## chalcopyrite CuGaS2 (I-42d)
PBEsol+D3 results
calculated lowest direct band-gap energy E_dir: 0.732 eV
expt.: band gap 2.53 eV (with an exciton binding energy of 29 meV added, extrapolated to 0 K, by photoluminescence, on a single crystal)

## C₉H₇As₃ (P-1, triclinic)
rVV10 results
cell length a: 4.152 angstrom
b-axis length: 9.609 angstrom
unit-cell parameter c: 13.46 angstrom
volumetric mass density: 2.185 g cm⁻³
mean nearest-neighbor separation: 1.266 angstrom

## ZrNi4Zn2Ge (P4/mmm)
GGA-PBEsol results
bulk elastic modulus: 167 GPa

## ordered Ga₀.₂Al₀.₈As (I-4m2, tetragonal)
r²SCAN results
bulk elastic modulus: 76 GPa

## hafnium tantalum platinum sulfide (HfTa₂Pt₂S₁₀) (C2/m, monoclinic), pressurized to 4.5 GPa
MS1 results
electronic DOS in a window of about ±0.4 eV centered on the Fermi energy: 0.272 states/eV per atom

## Rh-Ru compound Rh₃Ru₅ (P2/m, monoclinic)
MACE-MPA-0 (machine-learned potential) results
volume: 14.1 A^3/atom

## Co-Pd-Ga compound Co₂Pd₈Ga (C2/m, monoclinic)
PET-OMat-S (machine-learned potential) results
isotropic shear modulus μ (Hill approximation): 50.22 GPa
isotropic Young's modulus in the Voigt–Reuss–Hill (VRH) scheme: 135.4 GPa
Poisson's ratio from the Hill-averaged bulk and shear moduli: 0.348
polycrystalline longitudinal sound velocity: 4.469 km/s
polycrystalline shear wave velocity: 2.157 km/s
Debye temperature ΘD from the average sound velocity: 295.8 K

## cobalt palladium silicide (CoPdSi₂) (Pmc2₁, orthorhombic)
LDA results
calculated bandgap energy: 0.00 eV

## MnO₃Cl (Cmc2₁, orthorhombic)
HSE06+D3 results
volume: 19.2 A^3/atom

## HfNbCGe (P-3m1, trigonal)
PET-OMAD-S (machine-learned potential) results
elastic stiffness c44: 124.7 GPa
Poisson's ratio from the Hill-averaged bulk and shear moduli: 0.266
polycrystalline longitudinal sound velocity: 5.283 km/s
polycrystalline shear wave velocity: 2.982 km/s
Debye temperature ΘD from the average sound velocity: 402.1 K

## lutetium sulfide (Lu₂S₃) (Fddd, orthorhombic)
mBEEF results
remark: doubtful
Im(ñ) at 193 nm: 1.396

## Hf2SeS (P-3m1)
MACE-MPA-0 (machine-learned potential) results
bulk elastic modulus: 147 GPa

## Au (Fm-3m, cubic)
GGA-PBEsol results
electronic DOS in a window of about ±0.2 eV centered on the Fermi energy: 0.284 states/eV per atom
mean magnitude of the group velocity on the Fermi surface: 13.38 10⁵ m/s
isotropic shear modulus μ (Hill approximation): 23.72 GPa
isotropic Young's modulus in the Voigt–Reuss–Hill (VRH) scheme: 68.10 GPa
elastic stiffness c11: 192.8 GPa
elastic stiffness c12: 166.4 GPa
expt.: shear modulus 27 GPa, Young's modulus 77 GPa (298 K, commercially pure), C11 186 GPa (fcc), C12 157 GPa (fcc, single crystal, 298 K)

## Mg2HgCdSe4 (P3)
SCAN results
remark: doubtful: it includes the strain energy of another functional's geometry
energy difference ΔE with respect to the P3m1 ordered configuration: 0.385 meV/atom

## InGa2BSb4 (R3m)
GGA-PBEsol results
volume: 27.2 A^3/atom

## nickel cobalt germanide (NiCo₄Ge₂) (R-3m, rhombohedral), biaxially strained by +1.5% in the (0001) plane, cell otherwise fixed
HISS results
magnetic moment per atom: 1.08 μ_B/atom